We ran r²SCAN+rVV10 on PdPtS2 (Pmmm) and found that its theoretical band gap is 0.20 eV.

We ran r2SCAN on CoIn2Sc (Cmcm) and found that its largest atomic moment is 1.29 μB, its magnetisation is 0.00 T, its size of the spin polarisation at Fermi level is 0.0 % and its lead of parallel spins over the best other order is -27 meV per magnetic atom.

We ran PBE on calcium iron hydride (Fm-3m) and found that its density is 2.73 g/cm³, its energy above competing phases is -168 meV/atom and its cohesive energy is 3.03 eV/atom.

Experimentally, F2Hg3S2 (I213) has a density of 8.64 g/cm³ (powder, pycnometry). We ran PBE on F2Hg3S2 (I2_13) and found that its density is 7.89 g/cm³, its energy above competing phases is -36 meV/atom and its cohesive energy is 2.05 eV/atom.

We ran PBE on LiRuF6 (R-3) and found that its formation energy is -2.12 eV per atom.

When AgI6PtRb2 (P2_1/c) (nonmagnetic calculation) is calculated with r²SCAN+rVV10, the formation energy is -0.79 eV per atom.

In the lab, Cl6Cs2Th (P-3m1) shows a volume of 33.68 Å³/atom (diffraction). When Cl6Cs2Th (P-3m1) is calculated with PBE, the volume is 36.5 Å³ per atom.

When potassium tetrachlorochromate(II) (Cmce) is calculated with PBE, the volume is 28.1 Å³ per atom.

We ran HSE06 on 2H-AlAuO2 (P6_3/mmc) and found that its magnetic moment is 0.00 μB per atom.

In experiments on MnB2 (P6/mmm), the volume is 7.93 Å³/atom (diffraction). We ran r2SCAN on manganese diboride (R-3m) and found that its volume is 8.0 Å³ per atom.

We ran PBE on Ta3CoB4 (Immm) and found that its shear modulus is 169 GPa and its Young's modulus is 416 GPa.

We ran r2SCAN on Ge2LaNi2 (I4/mmm) (nonmagnetic calculation) and found that its formation energy is -0.70 eV per atom.

When KOH·H2O (P21) is calculated with HSE06+D3, the volume is 10.2 Å³ per atom.

We ran r²SCAN+rVV10 on Ag2CsKTe2 (P-3m1) and found that its formation energy is -0.76 eV per atom.

In the lab, Hg3(BO3)2 (R-3c) shows a volume of 13.55 Å³/atom (293 K, diffraction). We ran r²SCANh on mercury(II) orthoborate (R-3c) and found that its volume is 13.9 Å³ per atom.

When Ba18Dy7Ga5O36 (P-3) is calculated with HSE06, the volume is 16.3 Å³ per atom.